DFT results

## tetragonal Ag₂HgI₄
HSE06+D3 results
average volume per atom: 34.9 Å^3/atom
experiment: volume 36.01 Å³/atom (diffraction)

## NaY2C [P63/mmc]
DFT (r2SCAN) results
average volume per atom: 26.6 Å^3/atom

## orthorhombic La-Ru-Sn compound LaRuSn [Pnma]
DFT (r2SCAN) results
average volume per atom: 24.0 Å^3/atom

## P2O2F4 [Cm]
r2SCAN+D4 results
average volume per atom: 15.2 Å^3/atom

## cubic rubidium manganese iron fluoride (RbMnFeF₆) [F4̄3m]
r2SCAN+U results
average volume per atom: 14.9 Å^3/atom

## Hf2Re3Fe [P63/mmc]
DFT (r2SCAN) results
average volume per atom: 16.5 Å^3/atom

## hexagonal tungsten oxide (WO₃) [P6̄2m]
r2SCAN+rVV10 results
average volume per atom: 15.0 Å^3/atom
experiment: WO3 (P21/c): volume 13.22 Å³/atom (diffraction)

## RbBi2F7 [Cm]
r2SCAN+rVV10 results
average volume per atom: 17.4 Å^3/atom

## hexagonal yttrium iron boride (YFe₄B) [P6/mmm]
DFT (r2SCAN) results
average volume per atom: 13.1 Å^3/atom

## hexagonal beryllium tungsten nitride (BeWN₂) [P6₃mc]
r2SCANh results
average volume per atom: 8.8 Å^3/atom

## FeOCl [P4/nmm]
r2SCAN+U+rVV10 results
average volume per atom: 19.2 Å^3/atom
experiment: FeOCl (Pmmn): volume 16.47 Å³/atom (diffraction)

## Rb4Au2Te [I4/mmm]
DFT (r2SCAN) results
average volume per atom: 42.1 Å^3/atom

## rhombohedral sodium vanadium fluoride (NaVF₆) [R3̄]
r2SCAN+U results
average volume per atom: 14.2 Å^3/atom

## hexagonal chromium nickel arsenide (CrNiAs) [P6̄2m]
r2SCAN+rVV10 results
average volume per atom: 13.3 Å^3/atom
experiment: volume 13.09 Å³/atom (diffraction)

## cubic Y-Co-Sn compound YCo₂Sn [Fm3̄m]
DFT (r2SCAN) results
average volume per atom: 17.0 Å^3/atom

## rhombohedral ordered CuSe₀.₅S₁.₅ [R3̄]
DFT (PBE) results
average volume per atom: 17.3 Å^3/atom